According to r2SCAN, ScMn₆Ge₆ (P6/mmm) has an average volume per atom of 14.2 Å^3/atom. Measurements on it find a volume of 14.33 Å³/atom (diffraction).
According to r2SCAN, TiV₃ (P4/nmm) (NSP calculation) has an average volume per atom of 14.2 Å^3/atom.
At the r2SCAN level, Na₂GaH₅ (I4₁/amd) shows an average volume per atom of 14.6 Å^3/atom.
According to r2SCAN, potassium calcium carbonate fluoride (KCa(CO₃)F) (P6̄m2) has an average volume per atom of 14.2 Å^3/atom. Experimentally, it has a volume of 14.32 Å³/atom (293 K, diffraction).
According to r2SCAN+rVV10, CON6 (Pnma) has an average volume per atom of 12.8 Å^3/atom. As measured, CON6 (Pnma) has a volume of 13.58 Å³/atom (150 K, diffraction).
At the r2SCAN level, NbCo₂Pd (R3̄m) shows an average volume per atom of 13.2 Å^3/atom.
At the r2SCAN level, cubic pyrochlore cadmium pyroniobate shows an average volume per atom of 12.7 Å^3/atom. In experiments on it, the volume is 12.67 Å³/atom (diffraction).
At the r2SCAN level, Heusler Cu₂MnIn shows an average volume per atom of 14.7 Å^3/atom. Experiment gives it a volume of 15.02 Å³/atom (diffraction).
According to r2SCAN, YNi₅Zn₇ (Imm2) has an average volume per atom of 13.4 Å^3/atom.
According to r2SCAN+U, CoGa2O4 (P4122) has an average volume per atom of 10.3 Å^3/atom.
According to r2SCAN, MgZnSi₂P₄ (I4̄) has an average volume per atom of 19.9 Å^3/atom.
At the r2SCAN+rVV10 level, Sr3Al2As4 (C2/c) shows an average volume per atom of 26.6 Å^3/atom.
At the r2SCAN level, MgBe2Se3 (Cmc21) shows an average volume per atom of 19.9 Å^3/atom.
At the PBEsol level, MAX-phase Mo₂GaC shows an average volume per atom of 13.0 Å^3/atom.
According to r2SCAN+rVV10, ZrSnTe4 (Cmc21) has an average volume per atom of 32.1 Å^3/atom.
According to r2SCAN, Li2AgF4 (C2/c) has an average volume per atom of 10.9 Å^3/atom.
At the PBEsol level, PbCu2TeS2 (Cmc21) shows an average volume per atom of 22.9 Å^3/atom.
According to r2SCAN, Zr₅Sn₄ (P6₃/mcm) has an average volume per atom of 22.4 Å^3/atom.
At the r2SCAN level, half-Heusler LiZnAs (F-43m) shows an average volume per atom of 17.2 Å^3/atom.
At the r2SCAN+rVV10 level, indium sulfide (In₂S₃) (Imm2) shows an average volume per atom of 25.9 Å^3/atom. In the lab, In2S3 (R-3c) shows a volume of 21.83 Å³/atom (diffraction).
According to r2SCAN, zinc-blende ZnSe has an average volume per atom of 22.7 Å^3/atom. In experiments on it, the volume is 22.55 Å³/atom (diffraction).
According to HSE06, SrNi4O8 (R-3m) has an average volume per atom of 12.7 Å^3/atom.
According to r2SCAN+U, MgCoO2 (P21/m) has an average volume per atom of 9.5 Å^3/atom.
According to r2SCAN, V₂GaSn₂ (Cmce) has an average volume per atom of 17.8 Å^3/atom. Experimentally, it has a volume of 17.69 Å³/atom (diffraction).